{"compound": "trigonal GaIn3Se3S", "space_group": "P3m1", "method": "MACE-MPA-0+D3(BJ) (machine-learned potential)", "E_f [eV atom⁻¹]": -0.53}
{"compound": "Mo4S7Se", "space_group": "Pm", "system": "+1.5% uniaxial strain along [010]", "method": "HSE06@PBE", "calculated E_g (direct) [eV]": 1.832}
{"compound": "cubic ZrHfSrEuO6", "space_group": "F-43m", "system": "under 4 GPa pressure", "method": "r2SCAN", "net spin moment [Bohr magnetons per atom]": 0.70}
{"compound": "orthorhombic TaAu3S2Te2", "space_group": "Cmm2", "method": "r2SCAN", "atomic volume [Å^3/atom]": 28.4}
{"compound": "Pb4SnS3Te2", "space_group": "I4mm", "system": "-2% uniaxial strain along [110]", "method": "LDA", "ΔE vs. the undeformed cell [meV atom⁻¹]": 5.035, "longitudinal stress in uniaxial tension (+) or compression (−) [GPa]": -2.918}
{"compound": "cubic MoKCsF6", "space_group": "F-43m", "method": "LDA", "average DOS within approximately ±0.2 eV of the Fermi level [states/eV per atom]": 0.814, "spin polarization P close to the Fermi level [%]": 100, "max. atomic spin moment m_s [Bohr magnetons]": 1.600}
{"compound": "rhombohedral SnZnO3", "space_group": "R32", "system": "under 5 GPa pressure", "method": "r²SCANh", "calculated E_g (direct) [eV]": 2.932, "measured": "SnZnO3 (R-3) at ambient pressure: optical gap 3.7 eV (at an unstated temperature, by optical absorption)"}
{"compound": "orthorhombic AlY2N3", "space_group": "Immm", "method": "CHGNet 0.3.0 (machine-learned potential)", "shear modulus (VRH average) [GPa]": 71.64, "E_Hill [GPa]": 190.1, "VRH Poisson's ratio": 0.326, "aggregate compressional wave velocity V_P [km s⁻¹]": 7.252, "shear sound speed (polycrystalline) [km s⁻¹]": 3.682, "Debye temperature (elastic) [K]": 523.5}
{"compound": "orthorhombic Ni5Pd2", "space_group": "Immm", "system": "at the lattice parameters of Fe2Ni5", "method": "PBE", "net spin moment [Bohr magnetons per atom]": 0.57}
{"compound": "rhombohedral TaZrCN", "space_group": "R3m", "system": "+1.5% (0001) biaxial strain", "method": "PBE", "cell length a [Å]": 3.257, "cell length c [Å]": 15.65, "mass per unit volume [g/cm^3]": 10.34, "average nearest-neighbor distance [Å]": 2.257, "minimum first-shell distance around Zr [Å]": 2.305, "longest Zr bond length in the first coordination shell [Å]": 2.349}
{"compound": "TaNbO5", "space_group": "P21/m", "system": "-1.2% uniaxial strain along [010]", "method": "HSE06@PBE", "calculated E_g (direct) [eV]": 4.723}
{"compound": "TiAgAl2", "space_group": "P4/mmm", "system": "at 1.5 GPa", "method": "SevenNet-0 (machine-learned potential)", "remark": "without LO-TO splitting", "highest-frequency Γ mode without LO–TO splitting [cm-1]": 287}
{"compound": "orthorhombic Zr2SnSiO8", "space_group": "Cmm2", "method": "HSEsol", "calculated bandgap [eV]": 4.46}
{"compound": "cubic ZnTi3", "space_group": "Pm-3m", "method": "PBEsol", "electronic density of states at the Fermi level N(E_F) [states/eV per atom]": 0.957, "average Fermi velocity [10⁵ m/s]": 1.992, "shear modulus (VRH average) [GPa]": 58.43, "E_Hill [GPa]": 150.9, "elastic constant C11 [GPa]": 181.8, "elastic constant C12 [GPa]": 89.75}
{"compound": "monoclinic Pb2SSe", "space_group": "P2/m", "method": "HSE06", "calculated E_g (direct) [eV]": 0.712, "measured": "PbS0.5Se0.5 (alloy, Fm-3m): band gap 0.33 eV (300 K)"}
{"compound": "rhombohedral SnCu2SiO6", "space_group": "R3", "method": "MACE-MPA-0 (machine-learned potential)", "atomic volume [Å^3/atom]": 10.9}
{"compound": "monoclinic Cd3SiGe2N6", "space_group": "C2/m", "system": "at the lattice parameters of Zn3SiGe2N6", "method": "revTPSS", "calculated bandgap [eV]": 1.77}
{"compound": "tetragonal NiCoSi2", "space_group": "P4/mmm", "system": "-2.4% (100) biaxial strain", "method": "PBEsol", "average DOS within approximately ±0.2 eV of the Fermi level [states/eV per atom]": 0.541, "ΔE vs. the undeformed cell [meV atom⁻¹]": 4.642, "half-trace of the in-plane stress tensor (compression negative) [GPa]": -2.302}
{"compound": "hexagonal SrLiP", "space_group": "P-62m", "method": "PET-OMat-S (machine-learned potential)", "elastic constant C44 [GPa]": 37.80}
{"compound": "CdHgZn3S5", "space_group": "R3m", "system": "-1.5% biaxial strain in the (11-20) plane", "method": "Stillinger-Weber (force field)", "atomic volume [Å^3/atom]": 21.4}
{"compound": "Ir2RhNiAl4", "space_group": "P4mm", "system": "+2.25% biaxial strain in the (001) plane, other dimensions held", "method": "r²SCAN+rVV10", "average DOS within approximately ±0.2 eV of the Fermi level [states/eV per atom]": 0.382}
{"compound": "monoclinic NbTaO4", "space_group": "P21/c", "system": "-1.5% (010) biaxial strain", "method": "r2SCAN", "cell length a [Å]": 5.644, "lattice parameter b [Å]": 5.039, "cell length c [Å]": 5.642, "mass per unit volume [g/cm^3]": 8.042, "average nearest-neighbor distance [Å]": 1.998, "minimum first-shell distance around O [Å]": 1.996}
{"compound": "NbSe2", "system": "nanosheet, ε_biax = +0.75% in plane", "method": "GFN1-xTB (tight binding)", "remark": "without LO-TO splitting", "highest-frequency Γ mode without LO–TO splitting [cm-1]": 259}
{"compound": "tetragonal Pb5STe4", "space_group": "I4/mmm", "system": "uniaxially strained by +3% along [100], zero transverse strain", "method": "PBE", "average nearest-neighbor distance [Å]": 3.151, "minimum first-shell distance around S [Å]": 2.974, "longest S bond length in the first coordination shell [Å]": 3.287}
{"compound": "cubic AlTa3", "space_group": "Pm-3n", "method": "AM05", "calculated bandgap [eV]": 0.00, "measured": "AlTa3 (phase not stated): band gap 0 eV (metallic, no gap)"}
{"compound": "orthorhombic Ta2O5", "space_group": "Cmmm", "method": "PET-MAD-S 1.6 (machine-learned potential)", "remark": "without LO-TO splitting", "highest-frequency Γ mode without LO–TO splitting [cm-1]": 821}
{"compound": "orthorhombic Ga3InAs4", "space_group": "Amm2", "method": "SevenNet-0 (machine-learned potential)", "lowest zone-center optical phonon frequency (negative if imaginary) [cm-1]": 52.23}
{"compound": "AlBSb2", "space_group": "R3m", "system": "+0.75% biaxial strain in the (0001) plane", "method": "r2SCAN", "remark": "doubtful: the average over energy may be far from the value at the Fermi level itself, and can even change the other way", "average DOS within approximately ±0.2 eV of the Fermi level [states/eV per atom]": 0.020}
{"compound": "monoclinic Nb4As3P", "space_group": "C2", "system": "+1.6% (010) biaxial strain", "method": "r2SCAN", "ΔE vs. the undeformed cell [meV atom⁻¹]": 8.930, "half-trace of the in-plane stress tensor (compression negative) [GPa]": 5.305}
{"compound": "hexagonal MoSSe", "space_group": "P63mc", "system": "ε_[1-100] = +1.6%, uniaxial", "method": "LDA", "remark": "doubtful: the k-points may have missed a band edge, or a crossing of bands", "calculated bandgap [eV]": 0.60, "measured": "MoSSe (Janus 1H monolayer, P3m1): optical gap 1.75 eV (monolayer, 77 K, photoluminescence)"}
{"compound": "monoclinic Cr8MnMg3O16", "space_group": "Cm", "method": "PBE+U", "atomic volume [Å^3/atom]": 11.0}
{"compound": "HfZrW2Cr2", "space_group": "Imm2", "method": "PBEsol", "atomic volume [Å^3/atom]": 16.3}